Task: estimate the HSE result for La2Pd4Ga3Si (space group P-4m2) (remark: doubtful).
Answer: density of states within about 0.2 eV of the Fermi level 0.427 states/eV per atom

Task: estimate the DFT-LDA result for AuPt (space group R3̄m).
Answer: formation energy 0.04 eV per atom

Task: estimate the GGA-PBEsol result for LiScRhPt (space group F-43m) (remark: without LO-TO splitting).
Answer: highest zone-center phonon frequency 409 cm⁻¹

Measurements on CrNaCs2F6 (R-3m) find a volume of 16.88 Å³/atom (diffraction).
Q: What does GGA-PBEsol give for CrNaCs₂F₆ (space group Fm3̄m)?
A: The volume is 16.2 Å³ per atom.